Calculated properties

HSE06 hybrid DFT predicts that NaInF4 (I41/amd) has a calculated E_gap of 5.96 eV.

HSE06 hybrid DFT predicts that KBePO4 (P31c) has a calculated E_gap of 7.38 eV.

DFT (PBE) predicts that HfNi4B4 (P42/nmc) has a calculated E_gap of 0.00 eV.

HSE06 hybrid DFT predicts that PdPtI4 (P42/m) has a calculated E_gap of 1.08 eV.

r2SCAN meta-GGA predicts that GaTiTe (I4/mmm) has a calculated E_gap of 0.00 eV.

r2SCAN+rVV10 predicts that SrSn2ICl5 (Ama2) has a calculated E_gap of 2.75 eV.

HSE06 hybrid DFT predicts that K2ReCl6 (P4/mmm) has a calculated E_gap of 0.09 eV.

r2SCAN meta-GGA predicts that KBaTe4 (P4/nbm) has a calculated E_gap of 0.00 eV.

r2SCAN meta-GGA predicts that Li2MgGe (Pmmn) has a calculated E_gap of 0.00 eV.

r2SCAN meta-GGA predicts that MgCoNi5Ge (Immm) has a calculated E_gap of 0.00 eV.

HSE06 hybrid DFT gives PdTe2I6 (P-1) a calculated E_gap of 1.81 eV.

r2SCAN meta-GGA gives SrReOF4 (C2/c) a calculated E_gap of 1.52 eV.

r2SCAN+rVV10 gives LiFe(AsO4)(OH) (P-1) a calculated E_gap of 1.77 eV.

r2SCAN+rVV10 gives CsSi2O3N (P6322) a calculated E_gap of 4.22 eV.

Experimentally, Cs2TeI6 (Fm-3m) has an optical gap of 1.52 eV (optical). r2SCANh predicts that vacancy-ordered double perovskite Cs2TeI6 has a calculated E_gap of 2.01 eV.

DFT (PBE) predicts that Gd3Mg (I4/mmm) has a calculated E_gap of 0.00 eV.

DD-r2SCANH predicts that NaAlSi3O8 (P-4) has a calculated E_gap of 9.93 eV.

Experimentally, Ag2GeS3 (Cmc21) has a band gap of 1.98 eV (optical absorption edge). DD-r2SCANH with spin-orbit coupling predicts that Ag2GeS3 (Cmc21) has a calculated E_gap of 1.80 eV.

r2SCAN meta-GGA predicts that K4Na2Al2H11 (P4mm) has a calculated E_gap of 0.81 eV.

HSE06 hybrid DFT predicts that K4MgTe3O12 (Im-3m) has a calculated E_gap of 1.75 eV.

DD-r2SCANH gives AlP2O5N (Fmm2) a calculated E_gap of 9.79 eV.

an optimally tuned hybrid with spin-orbit coupling gives KNa2BiF6 (R3) a calculated E_gap of 8.13 eV.

HSE06 hybrid DFT predicts that CsTlCl2 (Fm-3m) has a calculated E_gap of 4.88 eV.

As measured, RuAsS (P21/c) has an optical gap of 1.2 eV (arsenopyrite type, 298 K, approximate, diffuse reflectance). r2SCAN meta-GGA gives ruarsite (RuAsS) a calculated E_gap of 1.06 eV.